Calculated properties

Formula; Symmetry; System; measured; Theory; Result
NaBiSe2; R-3m; -; -; rMGGAC; calculated smallest direct gap 2.115 eV
tetragonal KNaLiVS4; I-4, #82; lattice parameters set to KNaLiVSe4 values; -; HSEsol; calculated smallest direct gap 2.343 eV
α-lithia; -; under uniaxial strain of +0.5% in the [001] direction; -; DFT-r2SCAN; calculated smallest direct gap 6.319 eV
Sr2Ta2O7; Cmcm; at 10 GPa; Sr2Ta2O7 (Cmcm) at ambient pressure: band gap 4.55 eV (powder); DFT-r2SCAN; calculated smallest direct gap 3.415 eV
orthorhombic CuGaSTe; I2_12_12_1, #24; -; -; revM11; calculated smallest direct gap 5.811 eV
K2NaInI4; P2/m; -; -; DFT-HSE06; calculated smallest direct gap 3.583 eV
tetragonal ordered MgS0.5Se0.5; P-4m2, #115; lattice parameters set to Pt2SSe values; -; DFT-HSE06; calculated smallest direct gap 0.653 eV
wurtzite boron monophosphide; -; uniaxial strain ∥ [11-20]: +3%, transverse dimensions constant; BP (F-43m): smallest direct gap 4.25 eV (film, photo- and electroreflectance); rSCAN; calculated smallest direct gap 2.556 eV
trigonal In4Ga2P3As3; P3m1, #156; pressurized to 1 GPa; -; r²SCAN50; calculated smallest direct gap 3.111 eV
Sr2Ge; Fm-3m; -1.5% uniaxial strain along [111], other dimensions held; -; DFT-HSE06; calculated smallest direct gap 0.727 eV
orthorhombic ordered KNa0.5Li0.5S0.5Se0.5; Pmm2, #25; -0.5% biaxial strain parallel to (100); -; HSE12s; calculated smallest direct gap 3.524 eV
3R-tungsten disulphide; R3m, #160; under +6.75% shear between [11-20] and [0001]; unstrained WS2 (3R, R3m): smallest direct gap 2.06 eV (77 K, A exciton transition energy, exciton binding not added); HSE06+D3; "calculated smallest direct gap 2.415 eV; energy relative to the unstrained cell 2.142 meV/atom; shear stress 0.668 GPa"
orthorhombic Cs2H2FCl3; Fmm2, #42; -; -; GW (G₀W₀@r²SCAN); calculated smallest direct gap 7.792 eV
trigonal GaAl5PAs5; P3m1, #156; -2.4% biaxial strain parallel to (0001); -; vdW-DF2; calculated smallest direct gap 1.645 eV
rhombohedral CaYAsS; R3m, #160; lattice parameters set to CaYPS values; -; DFT-HSE06; calculated smallest direct gap 1.689 eV
ZrHfSe4; C2/m; -; -; optB86b-vdW; calculated smallest direct gap 0.375 eV
orthorhombic Na2CdPbS2Se2; Fmm2, #42; -; -; r²SCAN+D3(BJ); calculated smallest direct gap 0.682 eV
monoclinic InBiS3; C2/m, #12; -; InBiS3 (Pnma): band gap 1.3 eV (film, 500 nm, optical absorption); sX-LDA; calculated smallest direct gap 1.785 eV
trigonal ordered Cd0.125Hg0.375Zn0.5S; P3m1, #156; -; -; DFT-r2SCAN; calculated smallest direct gap 0.690 eV
monoclinic Na2CaHfTe4; P2/m, #10; pressurized to 8 GPa; -; DFT-HSE06; calculated smallest direct gap 0.447 eV
K2AgI2Br; Immm; on the lattice of K2NaI2Br; -; PBEsol+D3(BJ); calculated smallest direct gap 2.070 eV
trigonal AlGeP; P3m1, #156; -; -; RS-DDH; calculated smallest direct gap 1.588 eV
rhombohedral PdPbF6; R-3, #148; +2% biaxial (0001) strain at constant perpendicular cell length; -; evGW0@r²SCAN; calculated smallest direct gap 5.393 eV
rhombohedral ordered In0.5Ga0.5S; R3m, #160; -; -; PBE0; calculated smallest direct gap 2.603 eV
tetragonal AuAlSiSe4; I-4, #82; -; -; r²SCAN+D3(BJ)+SOC; calculated smallest direct gap 1.997 eV
trigonal Sr2MgSe3; P-3m1, #164; -; -; DFT-HSE06; calculated smallest direct gap 3.231 eV
BiTeF; P63mc; -; -; DD-PBE0; calculated smallest direct gap 1.996 eV
scheelite-type calcium molybdenum oxide; -; -; band gap 3.79 eV (tetragonal scheelite, powder, UV-vis diffuse reflectance); GLLB-SC; calculated smallest direct gap 5.776 eV
beta-Ga2Se3; Cc; +4.5% biaxial strain in the (010) plane, other dimensions held; unstrained Ga2Se3 (β, Cc): band gap 1.98 eV (300 K, electrical); DD-RSH-CAM; calculated smallest direct gap 2.204 eV
hexagonal hafnium(IV) telluride (HfTe2); P6_3mc, #186; +2% biaxial strain parallel to (0001); -; DFT-HSE06; calculated smallest direct gap 1.184 eV
trigonal GaBNP; P3m1, #156; -; -; DFT-PBEsol; calculated smallest direct gap 0.439 eV
rock-salt BaO; Fm-3m; -1.2% biaxial strain in the (001) plane; unstrained BaO (NaCl type, Fm-3m): smallest direct gap 3.98 eV (single crystal, 2 K, direct gap at X point); DSH; calculated smallest direct gap 4.611 eV